{"compound": "cubic Lu₂NiZn", "space_group": "Fm-3m", "method": "HISS", "calculated VBM–CBM gap [eV]": 0.00}
{"compound": "monoclinic FeNi₂Se₄", "space_group": "C2/m", "method": "hybrid DFT (HSE06)", "remark": "doubtful", "calculated VBM–CBM gap [eV]": 0.00, "observed": "band gap 0 eV (metallic, no gap)"}
{"compound": "trigonal CdZn₂S₂Te", "space_group": "P3m1", "method": "HISS", "calculated VBM–CBM gap [eV]": 1.54}
{"compound": "Ge2STe3", "space_group": "Cm", "system": "+1.6% biaxial strain in the (001) plane", "method": "HSE06+D3(BJ)", "remark": "doubtful: a label or description may not fit the structure that was computed", "calculated VBM–CBM gap [eV]": 0.45}